DFT results

Compound; Symmetry; System; Method; Remark; Result; experiment
ordered Zn0.5Hg0.5Br2; -; nanosheet, isotropic in-plane strain of +3.6%; SCAN; -; IP 7.26 eV; -
CuPt-ordered GaP0.5As0.5; -; (0001) in-plane biaxial strain of +2%; PBEsol; -; out-of-plane strain ε⊥ for the (0001) orientation -0.867 %; -
V2InC; P63/mmc; +3% biaxial strain in the (0001) plane; r2SCAN; -; theoretical energy gap 0.00 eV; -
γ-gallium selenide; -; (0001) in-plane biaxial strain of +1.6%; HSE06@PBE; doubtful: the step to a band edge, which was taken from another method's bands, may not hold here; theoretical energy gap 0.86 eV; unstrained GaSe (R3m): band gap = 2.1 eV (Photoluminescence)
B2 ZrRh; -; -; r2SCAN; doubtful; "electronic DOS in a window of about ±0.2 eV centered on the Fermi energy 1.003 states/eV per atom; ⟨vF⟩ 4.988 10⁵ m/s"; -
barium iron niobate; Amm2, no. 38; (001) in-plane biaxial strain of +0.8%; SevenNet-0 (machine-learned potential); -; "strain energy 1.360 meV per atom; mean biaxial stress (tension positive) 1.918 GPa"; -
Rb2Mn3SnO9; P63/m, no. 176; -; PBE+U; -; formation energy from the elements -1.77 eV atom⁻¹; -
A-lanthanum oxide; -; (0001) in-plane biaxial strain of +1.5%; revPBE; -; "wavenumber of the lowest-lying optical phonon at the Brillouin zone centre (negative if imaginary) 93.25 cm⁻¹; average ε∞ 4.746; long-wavelength index of refraction (isotropic average) 2.179; optical anisotropy Δn (ne − no) -0.017"; unstrained La2O3 (P-3m1): electronic permittivity = 4 (refractive index squared), refractive index = 2.03 (at 589 nm, only one index listed)
Hf3GeO8; Cmmm, no. 65; -; HSE06; -; theoretical direct band gap 2.863 eV; -
Mg3Y2P4; P-43m, no. 215; -; HSE06@PBE; -; theoretical direct band gap 2.516 eV; -
ScInAl2N4; P1; P1 order with 67% unlike pairs; HSE06; -; theoretical energy gap 3.40 eV; -
SiGe; P3m1; -1.5% uniaxial strain along [1-100]; PBEsol0; -; theoretical energy gap 1.52 eV; Si0.5Ge0.5 (alloy, amorphous): optical gap = 1.45 eV (film, hydrogenated a-Si,Ge:H, about 50 at.% Ge, glow discharge, Tauc plot)
PbZrSe3; R3m, no. 160; -; rev-vdW-DF2; -; volume 27.2 A^3/atom; -
TaNbO5; Pmm2; -; PBE0@PBE; -; theoretical energy gap 4.56 eV; -
PbSi3C3Sn; Cm, no. 8; -; PBEsol; -; average distance from the Pb site to its 4 nearest neighbors 2.720 Å; -
In4SbAs3; P-43m; +2% biaxial strain in the (001) plane; GFN1-xTB (tight binding); without LO-TO splitting; highest phonon wavenumber at q = 0 (without LO–TO splitting) 218 cm⁻¹; -
wurtzite CdTe; P63mc; -; r2SCAN; -; theoretical energy gap 1.22 eV; CdTe (P63mc): band gap = 1.47 eV (film, UV-Vis absorption)
TaCoCu; Imma, no. 74; -; EAM (force field); -; volume 13.2 A^3/atom; -
bronze-phase titanium dioxide; -; -; r2SCAN; -; "unit-cell edge length a 12.21 Å; b lattice parameter 3.744 Å; lattice parameter c 6.560 Å; calculated density 3.699 g/cm^3; mean NN distance 1.856 Å; ∠(a, c) of the conventional cell 107.0 °"; a = 12.179, b = 3.741, c = 6.525 Å (powder, diffraction, on the paper's own axes), density = 3.73 g/cm³ (TiO2(B), monoclinic)
NbFeSb; F-43m; -; SevenNet-l3i5 (machine-learned potential); -; wavenumber of the lowest-lying optical phonon at the Brillouin zone centre (negative if imaginary) 148.1 cm⁻¹; -
CsCl-type CsBr; Pm-3m; at 3 GPa; r2SCAN; -; "unit-cell edge length a 4.134 Å; calculated density 5.002 g/cm^3; mean NN distance 3.580 Å; minimum first-shell distance around Cs 3.580 Å; largest Cs–ligand distance in the first coordination shell 3.580 Å; volumetric change -12.69 %"; "CsBr (CsCl structure, Pm-3m) at ambient pressure: density = 4.45 g/cm³ (293 K, X-ray); CsBr (CsCl type, Pm-3m) at ambient pressure: a = 4.287 Å (288 K)"
WReS4; P-3m1, no. 164; -; BLYP; doubtful: it includes the strain energy of another functional's geometry; formation energy from the elements -0.43 eV atom⁻¹; -
GeSi2O6; C222, no. 21; (010) in-plane biaxial strain of -0.8%; MS2; -; theoretical direct band gap 4.868 eV; -
SrAl2ZrO6; P4/mmm, no. 123; -; HSE06@PBE; -; theoretical direct band gap 4.274 eV; -
MgGeSb2; Pna21, no. 33; (001) in-plane biaxial strain of -0.5%; PBEsol; -; "largest Ge–ligand distance in the first coordination shell 2.659 Å; out-of-plane strain ε⊥ for the (001) orientation 0.362 %"; -
Li8S3O; Pm-3m; +1.5% biaxial strain in the (001) plane; PBE; -; "hole effective mass (harmonic mean over directions) 0.792 mₑ; strain energy 2.079 meV per atom; mean biaxial stress (tension positive) 1.606 GPa"; -
W3Ni; Pm-3m, no. 221; -; PBE; -; "electronic DOS in a window of about ±0.2 eV centered on the Fermi energy 0.767 states/eV per atom; ⟨vF⟩ 5.425 10⁵ m/s"; -
VMoCo2Si2; Pmn21, no. 31; (001) in-plane biaxial strain of +0.75%; PBEsol; -; "unit-cell edge length a 3.555 Å; b lattice parameter 6.020 Å; lattice parameter c 6.782 Å; calculated density 7.344 g/cm^3; mean NN distance 2.325 Å; minimum first-shell distance around V 2.524 Å"; -
CuAu-ordered GaAs0.5Sb0.5; P-4m2, no. 115; (001) in-plane biaxial strain of +1%; PBE+D3(BJ); -; volume 26.3 A^3/atom; -
In3PAsSb; Cm, no. 8; -; AM05; -; theoretical energy gap 0.00 eV; -
Ag6Cr2O8BrCl; P4mm; -; LDA; -; volume 14.9 A^3/atom; -
AlHO2; -; sheet; HSEsol; -; IP 6.84 eV; -